Calculated properties

crystal, space group, case, functional, remark, result, observed
SnPb₂SiO₈, P2, -, DFT-PBEsol, -, ρ_calc 8.170 g/cc; mean distance to the closest neighbouring atom 1.917 Å; lattice parameter a 4.752 Å; b lattice parameter 5.738 Å; unit-cell parameter c 5.151 Å; β (conventional cell) 94.08 deg, -
LiSr₂ReO₆, I4/m, -, DFT (LDA), -, ΔEf -2.94 eV atom⁻¹, -
1T-TiSe₂, -, "atomically thin sheet, 4L", PBE+D3(BJ), -, cleavage energy 0.61 J m-2, -
CoNiSi4, Pmmn, "(100) surface, 5.6 Å film", DFT-PBEsol, -, D(E) averaged from about 0.2 eV below to about 0.2 eV above EF 0.492 states/eV per atom, -
Ni₂TlSe₂, I4/mmm, -, r2SCAN+rVV10, -, D(E) averaged from about 0.2 eV below to about 0.2 eV above EF 0.912 states/eV per atom, -
Ta2O5, Cmmm, "(010) surface, 19.5 Å film", SCAN, doubtful: it includes the strain energy of another functional's geometry, surface energy per unit area 0.81 J m-2, -
(112̄0) MgInAlO₄ surface, R3m, 6.6-Å-thick slab, DFT-PBEsol, -, EA 4.00 eV, -
Si₇CGe₆, P1, "Va_{Si}⁰ (site 5 of 7), vs. pure elements, 28 atoms/cell", PET-MAD-S 1.6 (machine-learned potential), -, formation energy 2.45 eV, -
Zr3NbMoWN6, Cm, -, optB88-vdW, -, "D(E) averaged from about 0.4 eV below to about 0.4 eV above EF 0.363 states/eV per atom; energy of mixing ΔE_mix (reference states: Zr₃NbMo₂N₆ and Zr₃NbW₂N₆, both in space group Cm) 9.719 meV per atom", -
InI, -, "(010) film, about 12 Å thick, with Tl for the outermost In", DFT-PBE, -, ionization potential 4.00 eV, -
KI, Immm, "Te_{I}, doped with 6.25% tellurium and biaxially strained by -2.25% in the (110) plane", HSE06@PBE, -, calculated largest eigenvalue gap in the neighborhood of the Fermi level 2.854 eV; calculated occupied-unoccupied gap 1.196 eV; net μ_spin per cell 1 μ_B; largest atomic spin magnetic moment 0.335 μ_B, "undoped KI (rocksalt, Fm-3m): band gap = 6.2 eV"
24H-CdI2, P3m1, "sheet, 2 layers", r2SCAN+D3(BJ), -, ionization potential 6.62 eV, -